Calculated properties

- Be₂Pb₃S₅ [#139]: HSE06 hybrid DFT theoretical band gap 1.08 eV
- TlInCl6 [C2], -2.4% biaxial strain in the (001) plane: rev-vdW-DF2 energy relative to the unstrained cell 5.785 meV/atom, mean in-plane stress, positive in tension -1.240 GPa
- Mg₃Se₂Te [#71]: HSE06 hybrid DFT (remark: doubtful) electron effective mass 0.26 m_e
- S₆SeSn₇ [#148], +2.25% biaxial strain in the (11-20) plane, other dimensions held: r2SCAN meta-GGA theoretical band gap 0.00 eV
- AlAs₂GaIn₂P₂ [#46]: DFT (PBEsol) energy relative to the P2 order 6.262 meV/atom
- CdMnSe₂ [#8], -1.6% biaxial strain in the (001) plane: DFT (PBEsol) theoretical band gap 0.84 eV
- rhombohedral lanthanum aluminium oxide [#167]: r2SCAN meta-GGA volume 10.9 Å³/atom [experiment: volume = 11.05 Å³/atom (diffraction)]
- NiBiNO [P4/nmm], at 12 GPa: SevenNet-l3i5 (machine-learned potential) volume 12.7 Å³/atom
- N₂NbTa [#6], Pm order with 42% unlike pairs: SevenNet-0 (machine-learned potential) transverse speed of sound in a polycrystal 2.701 km/s, elastic Debye temperature 399.8 K
- CrPt6Al [P4/mmm]: MACE-MPA-0 (machine-learned potential) lowest optical phonon at the zone centre (negative if imaginary) 72.94 cm⁻¹
- Nb₂Ru [#139]: DFT (PBEsol) volume 16.1 Å³/atom
- In₂Pd [#225]: HSE06 hybrid DFT lowest optical phonon at the zone centre (negative if imaginary) 127.0 cm⁻¹
- HfPtS₄ [#1], at 1.5 GPa: r²SCAN+rVV10 theoretical band gap 1.00 eV
- CsF₆KS [#149]: PBEsol+D3(BJ) volume 20.5 Å³/atom
- FeNiSn [F-43m]: PET-OMat-S (machine-learned potential) volume 16.7 Å³/atom
- Te₄TiZr [#10], -2.4% biaxial strain in the (100) plane: DFT-LDA (remark: doubtful: the average over energy may be far from the value at the Fermi level itself, and can even change the other way) density of states within about 0.2 eV of the Fermi level 0.383 states/eV per atom
- MgB4 [Pnma]: HSE06 hybrid DFT volume 8.8 Å³/atom [experiment: volume = 9.04 Å³/atom (diffraction)]
- Sc2Te3 [Fddd]: HSE06 hybrid DFT volume 30.1 Å³/atom [experiment: volume = 29.41 Å³/atom (298 K, diffraction)]
- FNa₂S₂V [#12], at 16 GPa: DFT-LDA magnetic moment 0.00 μB/atom
- Cd₅Pb₂Se₇ [#160]: AM05 electron effective mass 0.20 m_e
- LuNbO₆Sr₂ [#12], on the lattice of Sr2LaNbO6: r2SCAN meta-GGA (remark: doubtful) hole mass (harmonic mean over directions) 2.060 m_e
- Cu2ZnSiSe4 [Pmn21]: DFT (PBEsol) volume 20.8 Å³/atom
- Na₂PtS₂ [#71], +1.6% uniaxial strain along [010], other dimensions held: HSE06 hybrid DFT theoretical band gap 1.82 eV
- Pt2Co5Ni3 [P3m1]: BEEF-vdW magnetic moment 1.15 μB/atom